Computed values

- tetragonal PbTiO3 in P4mm, #99, shear strain of +3% between the [110] and [001] directions: PBEsol (remark: doubtful: it relaxed to a cell whose proportions differ from the given one's by over 8%; without LO-TO splitting) highest zone-center phonon 678 cm-1 [measured: unstrained PbTiO3 (tetragonal, P4mm): highest zone-centre phonon 794 cm⁻¹ (single crystal, A1(LO3) mode, Raman)]
- orthorhombic Br in Fmmm, #69, pressurized to 2 GPa: vdW-DF3-opt2 (remark: without LO-TO splitting) highest zone-center phonon 223 cm-1 [measured: Br (Cmce) at ambient pressure: highest zone-centre phonon 301 cm⁻¹ (Raman spectroscopy)]
- rhombohedral HfMo2Si2C5 in R3m, #160: r2SCAN (remark: without LO-TO splitting) highest zone-center phonon 838 cm-1
- Sc2TeSe in R-3m: PBEsol (remark: without LO-TO splitting) highest zone-center phonon 257 cm-1